DFT results

* monoclinic SrCu2Sn2 [C2/m], under uniaxial strain of -1% in the [001] direction: DFT (r2SCAN) lattice parameter a 11.30 Å, unit cell dimension b 4.332 Å, c-axis length 4.787 Å, mass per unit volume 6.741 g/cm3, ⟨d_NN⟩ 2.710 Å, min. Sr–1NN distance 3.186 Å [observed: SrCu2Sn2 (C2/m): a = 11.197, b = 4.322, c = 4.859 Å (single crystal, diffraction, on the paper's own axes)]
* monoclinic Al2In2SnO8 [C2/m]: DFT (r2SCAN) (remark: doubtful: two programs disagree under PBEsol) lattice parameter a 12.71 Å
* BaCrF6 [R-3m]: DFT (r2SCAN) lattice parameter a 7.354 Å, c-axis length 7.103 Å, mass per unit volume 4.542 g/cm3, ⟨d_NN⟩ 1.945 Å, min. Cr–1NN distance 1.826 Å, longest center-to-vertex distance in the Cr coordination polyhedron 1.826 Å [observed: a = 7.328, c = 7.137 Å (diffraction)]
* rhombohedral ordered Mg0.8Zn0.2O [R-3m]: DFT (r2SCAN) lattice parameter a 2.984 Å, c-axis length 36.49 Å, mass per unit volume 4.295 g/cm3, ⟨d_NN⟩ 2.103 Å
* zinc-blende PbSe: DFT (r2SCAN) lattice parameter a 6.846 Å, mass per unit volume 5.923 g/cm3, ⟨d_NN⟩ 2.965 Å, mean bond length at the Pb site for 4-fold coordination 2.965 Å [observed: PbSe (Fm-3m): density 8.3 g/cm³]
* monoclinic ordered In0.25Al0.75N [Pm], biaxially strained by +2% in the (010) plane: DFT (r2SCAN) lattice parameter a 5.292 Å, unit cell dimension b 3.158 Å, c-axis length 5.702 Å, mass per unit volume 4.386 g/cm3, ⟨d_NN⟩ 1.929 Å, min. N–1NN distance 1.855 Å
* hexagonal MnCo5 [P-62m]: DFT-PBEsol (remark: doubtful) lattice parameter a 4.251 Å, c-axis length 3.914 Å, mass per unit volume 9.476 g/cm3, ⟨d_NN⟩ 2.414 Å
* monoclinic Cu2ZnSiS4 [Pc], under uniaxial strain of +2% in the [100] direction: DFT (r2SCAN) lattice parameter a 6.234 Å, unit cell dimension b 6.337 Å, c-axis length 9.626 Å, mass per unit volume 3.996 g/cm3, ⟨d_NN⟩ 2.210 Å, min. Zn–1NN distance 2.327 Å [observed: Cu2ZnSiS4 (Pc): a = 6.134 Å (synchrotron powder X-ray diffraction, on the paper's own axes); unstrained Cu2ZnSiS4 (orthorhombic wurtz-stannite, Pmn21): density 3.97 g/cm³ (calculated from X-ray cell)]
* AuLiCuPSe4 [I-4], +0.5% uniaxial strain along [001]: hybrid DFT (HSE06) lattice parameter a 5.746 Å, c-axis length 10.86 Å, mass per unit volume 5.688 g/cm3, ⟨d_NN⟩ 2.344 Å, min. Cu–1NN distance 2.425 Å, longest center-to-vertex distance in the Cu coordination polyhedron 2.425 Å
* rhombohedral K3Cu3P2 [R-3m]: DFT-PBEsol lattice parameter a 5.607 Å, c-axis length 19.82 Å, mass per unit volume 3.414 g/cm3, ⟨d_NN⟩ 2.652 Å [observed: a = 5.72, c = 19.93 Å (diffraction)]
* trigonal BaLaZn2Si2 [P-3m1], biaxially strained by +1% in the (0001) plane: DFT (r2SCAN) lattice parameter a 4.314 Å, c-axis length 9.287 Å, mass per unit volume 5.138 g/cm3, ⟨d_NN⟩ 2.794 Å, min. La–1NN distance 3.248 Å, longest center-to-vertex distance in the La coordination polyhedron 3.267 Å
* cubic antiperovskite Ca3GeO: DFT (r2SCAN) lattice parameter a 4.704 Å, mass per unit volume 3.332 g/cm3, ⟨d_NN⟩ 2.547 Å [observed: a = 4.728 Å (diffraction)]
* CoPdNi2N [P4/mmm]: DFT (r2SCAN) lattice parameter a 3.797 Å, c-axis length 3.741 Å, mass per unit volume 9.136 g/cm3, ⟨d_NN⟩ 2.041 Å
* HfZrO4 [Cmmm]: DFT (r2SCAN) lattice parameter a 6.842 Å, unit cell dimension b 6.858 Å, c-axis length 3.233 Å, mass per unit volume 7.307 g/cm3, ⟨d_NN⟩ 2.085 Å, min. Hf–1NN distance 2.077 Å
* tetragonal SrAuCuGe2 [I-4m2], biaxially strained by +1.5% in the (001) plane: DFT-PBEsol lattice parameter a 4.404 Å, c-axis length 10.23 Å, mass per unit volume 8.256 g/cm3, ⟨d_NN⟩ 2.705 Å, min. Sr–1NN distance 3.361 Å, longest center-to-vertex distance in the Sr coordination polyhedron 3.375 Å
* orthorhombic Y2AgO2 [Fmmm]: DFT (r2SCAN) lattice parameter a 5.524 Å, unit cell dimension b 5.525 Å, c-axis length 11.93 Å, mass per unit volume 5.796 g/cm3, ⟨d_NN⟩ 2.456 Å, mean bond length at the Y site for 4-fold coordination 2.231 Å
* orthorhombic InGaTe3 [Cmc21]: r2SCAN+D3(BJ) lattice parameter a 4.234 Å, unit cell dimension b 21.86 Å, c-axis length 6.961 Å, mass per unit volume 5.848 g/cm3, ⟨d_NN⟩ 2.674 Å, mean bond length at the Te site for 2-fold coordination 2.743 Å
* rhombohedral Ba3Ta2O8 [R-3m]: hybrid DFT (HSE06) lattice parameter a 6.117 Å, c-axis length 21.19 Å, mass per unit volume 6.541 g/cm3, ⟨d_NN⟩ 2.025 Å
* trigonal Hf6N2O [P-31m]: DFT (r2SCAN) lattice parameter a 5.575 Å, c-axis length 5.110 Å, mass per unit volume 13.46 g/cm3, ⟨d_NN⟩ 2.243 Å, mean bond length at the N site for 6-fold coordination 2.238 Å
* tetragonal HfIr2In [I4/mmm]: DFT (r2SCAN) lattice parameter a 4.315 Å, c-axis length 7.241 Å, mass per unit volume 16.70 g/cm3, ⟨d_NN⟩ 2.816 Å
* monoclinic ordered K0.5Na0.5TlI2 [P2/m]: DFT (r2SCAN) lattice parameter a 8.461 Å, unit cell dimension b 4.873 Å, c-axis length 8.563 Å, mass per unit volume 4.870 g/cm3, ⟨d_NN⟩ 3.407 Å, conventional-cell β 109.1 °
* tetragonal Rb2CaCl2I2 [I4/mmm]: DFT (r2SCAN) lattice parameter a 5.379 Å, c-axis length 18.59 Å, mass per unit volume 3.309 g/cm3, ⟨d_NN⟩ 3.085 Å, min. Ca–1NN distance 2.689 Å, longest center-to-vertex distance in the Ca coordination polyhedron 2.689 Å
* trigonal ordered HfSe1.5Te0.5 [P3m1]: r2SCAN+D3(BJ) lattice parameter a 3.800 Å, c-axis length 12.74 Å, mass per unit volume 7.516 g/cm3, ⟨d_NN⟩ 2.702 Å, min. Te–1NN distance 2.874 Å, longest center-to-vertex distance in the Te coordination polyhedron 2.874 Å
* tetragonal MnGaGe [P4/nmm]: DFT (r2SCAN) lattice parameter a 4.013 Å, c-axis length 5.897 Å, mass per unit volume 6.900 g/cm3, ⟨d_NN⟩ 2.525 Å, min. Mn–1NN distance 2.603 Å, longest center-to-vertex distance in the Mn coordination polyhedron 2.837 Å [observed: a = 3.963, c = 5.895 Å (Cu2Sb type)]